Computed values

ordered Cs2HgAs0.5Sb0.5 in Amm2, orthorhombic, constrained to the Cs4Au2AsSb lattice by r²SCAN → density of states within about 0.2 eV of the Fermi energy 0.468 states/eV per atom
Rh3Zn2As in P-3m1, trigonal by PET-OMAD-S (machine-learned potential) → GH 56.73 GPa, Young's modulus (Voigt–Reuss–Hill average) 154.7 GPa, elastic stiffness c11 279.7 GPa, elastic stiffness c12 160.4 GPa, elastic stiffness c13 129.1 GPa, elastic stiffness c33 305.7 GPa
ordered Ga0.5Al0.5BAs2 in Ima2, orthorhombic by GGA-PBEsol → enthalpy of formation 0.0 eV atom⁻¹
neptunium phosphide in P63/mmc, hexagonal by AM05 → density of states within about 0.2 eV of the Fermi energy 2.411 states/eV per atom, average electron speed at the Fermi level 1.004 10⁵ m/s, spin polarisation near the Fermi level 76.51 %, largest atomic spin magnetic moment 3.502 μ_B, energy relative to the rock-salt phase 181.3 meV/atom [experiment: NpP (Fm-3m): ordered moment = 2.2 μB (for Np)]
ordered Al1.5Ga0.5S2Te in Cm, monoclinic by r²SCAN → enthalpy of formation -0.9 eV atom⁻¹
LaPtIn4Ga2 in P4/mmm, tetragonal by SevenNet-0 (machine-learned potential) → lowest zone-center optical phonon frequency (negative if imaginary) 21.76 1/cm
rh-diindium trioxide, shear strain of +2.25% between the [0001] and [1-100] directions by GGA-PBEsol → E(ε) − E(0) 1.291 meV/atom, shear stress 1.356 GPa
RbAgSiF6 in P312, trigonal by r²SCAN (remark: without LO-TO splitting) → ω_max(Γ) 714 1/cm
sodium aluminum dioxide in P63/mmc, hexagonal by DD-RSH-CAM → calculated min. direct gap 4.797 eV
CdSbO2Cl in C2/m, monoclinic by r²SCAN → electron effective mass 0.59 m0
Ba5Ga6 in P-6m2, hexagonal, constrained to the Ba5Al6 lattice by r²SCAN → elastic stiffness c33 40.40 GPa, elastic stiffness c44 16.22 GPa, Hill-averaged Poisson ratio 0.212, longitudinal sound velocity vl (polycrystalline) 2.972 km s⁻¹, transverse sound velocity vt of the polycrystalline aggregate 1.797 km s⁻¹, Debye temperature from elastic constants 185.1 K
C2A in Ima2, orthorhombic, under 2 GPa pressure by GGA-PBEsol → calculated band gap Eg 3.6 eV
TiMn2Fe5 in I4/mmm, tetragonal, under 10 GPa pressure by LDA (remark: doubtful) → MAE per atom (> 0 for easy axis) 0.015 meV/atom, MAE density (easy axis if positive) 0.235 MJ/m³, orbital magnetic moment μL of the most magnetic species 0.023 μ_B
ordered SnTiS1.5Te2.5 in P3m1, trigonal by HSE → density of states within about 0.4 eV of the Fermi energy 0.353 states/eV per atom
Fe2Mn in C2/m, monoclinic, under uniaxial strain of +3% in the [010] direction by HSE03 → magnetization M 0.0 μ_B/atom
HfCrRuAl in F-43m, cubic, (111) biaxial strain, ε = +1.6% by SevenNet-0 (machine-learned potential) → E(ε) − E(0) 5.213 meV/atom, ⟨σ∥⟩ (tension positive) 3.487 GPa